When chalcopyrite CuGaS2 in I-42d (+1.5% biaxial strain in the (001) plane) is calculated with DFT (PBEsol) (remark: without LO-TO splitting), the highest Γ-point phonon frequency is 349 cm-1. Experimentally, unstrained CuGaS2 (chalcopyrite, I-42d) has a highest zone-centre phonon of 372 cm⁻¹ (Raman spectroscopy).
When PrIrPt in #74 is calculated with DFT (PBEsol) (remark: without LO-TO splitting), the highest Γ-point phonon frequency is 230 cm-1.
When Al₃NPAs in #44 is calculated with PET-OMAD-S (machine-learned potential) (remark: without LO-TO splitting), the highest Γ-point phonon frequency is 502 cm-1.
We ran HSE06 hybrid DFT on MnFe2Pd3 in P4/mmm (remark: not the ground state; doubtful: it relaxed to a cell whose proportions differ from the given one's by over 8%; without LO-TO splitting) and found that its highest Γ-point phonon frequency is 238 cm-1.
When Hf4PtAg in P4/mmm is calculated with HISS (remark: without LO-TO splitting), the highest Γ-point phonon frequency is 181 cm-1.
We ran r2SCAN meta-GGA on CsRbAgSb in #40 ((001)-plane biaxial strain: -1.5%) (remark: without LO-TO splitting) and found that its highest Γ-point phonon frequency is 192 cm-1.
When Ca₃Fe₂O₅ in #71 is calculated with PET-OMat-S (machine-learned potential) (remark: without LO-TO splitting), the highest Γ-point phonon frequency is 615 cm-1.
When Pt₈Ag in #139 is calculated with DFT (PBEsol) (remark: without LO-TO splitting), the highest Γ-point phonon frequency is 194 cm-1.